Computed values

Sc₃NTe₃ in #189 | PBE | near-Fermi-level density of states (DOS, window half-width ≈ 0.4 eV) 0.155 states/eV per atom
In₃GaTe₄ in #6, two-dimensional structure, 2-layer slab | PBEsol+D3(BJ) (remark: doubtful) | conduction band minimum below the vacuum level 4.27 eV
CoNiAl₂(110) slab in #25, t_film = 8.7 Å | PBEsol | near-Fermi-level density of states (DOS, window half-width ≈ 0.2 eV) 0.882 states/eV per atom
MnZn₄Te₅ in #8 | PBE | cell parameter a 7.614 Å | lattice parameter b 4.396 Å | unit-cell edge length c 18.13 Å
BeF₂ in #180 | PBE+D3(BJ) (remark: doubtful: it includes the strain energy of another functional's geometry) | formation energy -3.15 eV/atom; vs experimental value: BeF2 (quartz type, P3121): formation enthalpy = -1026.8 kJ/mol (298 K)
NbWTe₄ in #187, neutral Te_Nb, 24 atoms per supercell, pure elements as reference | r²SCAN (remark: doubtful: it includes the strain energy of another functional's geometry) | defect formation enthalpy ΔHf 3.50 eV
MgPbO₂ in #99, two-dimensional structure, 2-layer slab | PBE0@PBE | conduction band minimum below the vacuum level 1.92 eV
HfTi₂N₃ in #164, Zr_Hf, x_Zr = 25% | PBE (remark: doubtful: the k-mesh, or the interpolation on it, may be too coarse) | near-Fermi-level density of states (DOS, window half-width ≈ 0.4 eV) 0.381 states/eV per atom
Al4PN2As in Amm2 | PBEsol | near-Fermi-level density of states (DOS, window half-width ≈ 0.4 eV) 0.142 states/eV per atom | mixing energy relative to Al₄P₃As and Al₄N₃As in the Amm2 structure 71.88 meV atom⁻¹
TaW₂Ge₂Si₄(010) slab in #8, t_film = 4.6 Å | PBEsol | workfunction 4.58 eV
InSb-I(110) slab, t_film = 9.1 Å | LDA | calculated direct band gap 0.796 eV; vs experimental value: bulk InSb (zincblende, F-43m): band gap = 0.17 eV (300 K)
Pb4SnSe5 in I4/mmm, (100) surface, 6.4 Å film | PBE (remark: doubtful: it includes the strain energy of another functional's geometry) | γ_surf 0.49 J m⁻²
InGaSeTe in #160 | PET-OMAD-S+D3(BJ) (machine-learned potential) | lowest zone-center optical phonon frequency (negative if imaginary) 42.44 cm⁻¹
HfMoN₂ in #156, Zr_Hf, site fraction 1/9 | PBEsol | near-Fermi-level density of states (DOS, window half-width ≈ 0.4 eV) 0.542 states/eV per atom
face-centered cubic Co | PBE | near-Fermi-level density of states (DOS, window half-width ≈ 0.4 eV) 1.132 states/eV per atom | near-EF spin polarization -70.34 % | maximum site-projected spin moment 1.686 Bohr magnetons; vs experimental value: Co (cubic close-packed (fcc), nanocrystalline, Fm-3m): ordered moment = 1.8 μB (film, 21.6 nm, for Co, 300 K, SQUID magnetometry)
hexagonal Pd₂Ge in #189 | r²SCAN | near-Fermi-level density of states (DOS, window half-width ≈ 0.4 eV) 0.226 states/eV per atom